DFT results

[r²SCAN] Zr₂W₃Re (R3̄m, rhombohedral): shear modulus = 96 GPa, Young's modulus = 254 GPa
[r²SCAN+rVV10] hexagonal Co(0001) deposited on NaN₃(011̄2) (remark: this method failed a lab check: work of separation): work of separation = 0.527 J/m²
[r²SCAN+rVV10] P-4m2 InGaSb2(100) [zincblende (110)] on P-4m2 AlInP2(112) [zincblende (110)]: work of separation = 0.835 J/m², shortest distance across = 2.30 Å, interface dipole = -0.454 eV
[r²SCAN] NaSi2N3 (P31): strain at the best match to GaN(0001) that keeps its symmetry = 1.1 %, smallest cell that fits GaN(0001) within 2% = 26 Å², strain at the best simple match to GaN(0001) that keeps its symmetry = 1.1 %, strain at the best simple match to GaN(0001) = 1.1 %
[r²SCAN+rVV10 with HSE06 band edges] Fe(111)/SrZnO₂(001) Schottky contact (remark: this method failed a lab check: a barrier's change between two metals on one substrate): electron barrier = 1.49 eV, hole barrier = 2.36 eV
[r²SCAN+rVV10 with HSE06 band edges] Xe(110)/Lu₂O₃(110) interface: valence offset (film less substrate) = -2.23 eV, conduction offset (film less substrate) = -0.981 eV
[r²SCAN+rVV10] TeO₃ (Fd3̄m, cubic): calculated band gap = 1.16 eV [lab value: TeO3 (VF3-type rhombohedral (phase I, beta-TeO3), R-3c): band gap 3.25 eV (powder)]
[G₀W₀@r²SCAN] pyrite-type SiN₂: calculated least direct gap by G0W0 with spin-orbit coupling = 7.88 eV, calculated excess of the least direct gap over the band gap by G0W0 with spin-orbit coupling = 0.62 eV
[r²SCAN] 4H-ZnS: energy of formation = -0.98 eV per atom [lab value: ZnS (phase not stated): formation enthalpy -1.0674 eV/atom (298.15 K)]
[r²SCAN] ZnGaTiN₃ (Cc, monoclinic): shear modulus = 73 GPa, Young's modulus = 194 GPa
[HSE06 + SOC] Si₀.₈₁₂₅Ge₀.₁₂₅Sn₀.₀₆₂₅/SiGe (Ge content 12.5%) heterojunction, strained to Si₀.₈₇₅Ge₀.₁₂₅ (001): electron barrier from the first layer into the second = 0.00976 eV, hole barrier from the first layer into the second = 0.241 eV, calculated first layer's gap = 0.820 eV, calculated second layer's gap = 1.07 eV
[r²SCAN+rVV10] F-43m GaAs(100) on Pnnm OsP2(101): work of separation = 1.85 J/m², shortest distance across = 2.29 Å, interface dipole = -0.659 eV
[HSE06 with r²SCAN's spin-orbit shift] BiOBr on CdI2: calculated lower sheet's gap = 3.12 eV, calculated upper sheet's gap = 3.08 eV
[r²SCAN] beta-ZrSi (Cmcm), partner: Al(001): work of adhesion to Al(001) by r2SCAN = 2.78 J/m²
[r²SCAN with HSE06 band edges] Pd on amorphous Al2O3 (remark: a learned potential made the glass; doubtful): hole barrier = 3.34 eV
[r²SCAN+rVV10] Fe(100) deposited on K₂Te(111), lattice match 2: shortest distance across = 2.99 Å, interface dipole = 2.61 eV